First-principles data

When TiMoGe2Si2 (space group Amm2, No. 38) (-2% uniaxial deformation along [001]) is calculated with DFT-r2SCAN, the longest distance from Si to its first shell of neighbours is 2.711 Å and the mean transverse strain is 0.477 %.

When BaCaZnSn (space group F-43m, No. 216) is calculated with PET-OMat-S (machine-learned potential), the longitudinal speed of sound in a polycrystal is 3.253 km/s, the transverse speed of sound in a polycrystal is 1.821 km/s and the elastic Debye temperature is 189.1 K.

When LaAuIn5 (space group P4/mmm) is calculated with DFT-HSE06, the volume is 25.6 Å³ per atom.

When HfTi2CN (space group Imm2, No. 44) is calculated with RPA@r2SCAN, the energy of mixing from HfTi2N2 and HfTi2C2 in the Immm structure is -20.14 meV/atom.

We ran DFT-r2SCAN on In2O3 (space group R3m, No. 160) and found that its calculated smallest direct gap is 1.516 eV. Experimentally, In2O3 (bixbyite, Ia-3) has a band gap of 2.9 eV.

When TaCo2Al (space group Fm-3m) (-2.25% biaxial strain in the (001) plane, other dimensions held) is calculated with M06-SX, the calculated band gap is 0.00 eV.

When RuPdP (space group F-43m, No. 216) is calculated with DFT-PBEsol, the elastic constant C44 is 59.88 GPa, the Drude plasma energy (mean over directions) is 6.268 eV, the resistivity times mean free path, ρλ (mean over directions) is 9.571 10⁻¹⁶ Ω m², the Poisson's ratio (Hill average) is 0.326, the longitudinal speed of sound in a polycrystal is 6.202 km/s and the transverse speed of sound in a polycrystal is 3.153 km/s.

We ran DFT-PBEsol on GaAl3N4 (space group R3m) (at 8 GPa) and found that its volume is 10.3 Å³ per atom.

When scrutinyite (PbO2) (sheared by +1.2% between the [001] and [100] axes) is calculated with DFT-PBEsol (remark: without LO-TO splitting), the highest zone-center phonon frequency is 598 cm⁻¹. In experiments on unstrained PbO2 (P42/mnm), the highest zone-centre phonon is 653 cm⁻¹ (Raman).

When Au2N2C2SO (space group Pm, No. 6) (keeping the Ag2N2C2SO lattice) is calculated with MACE-MPA-0+D3(BJ) (machine-learned potential) (remark: doubtful: it relaxed to a cell whose proportions differ from the given one's by over 8%; without LO-TO splitting), the highest zone-center phonon frequency is 2229 cm⁻¹.

We ran HISS on Pb6SeSTe4 (space group C2/m, No. 12) and found that its hole mass (harmonic mean over directions) is 0.124 m_e and its energy of mixing from Pb3SeTe2 and Pb3STe2 in the P-3m1 structure is 1.045 meV/atom.

We ran OFR2 on MgFeF6 (space group R-3, No. 148) and found that its density of states within about 0.2 eV of the Fermi level is 0.609 states/eV per atom, its spin polarisation near the Fermi level is 100 % and its largest spin moment on one atom is 3.287 μB.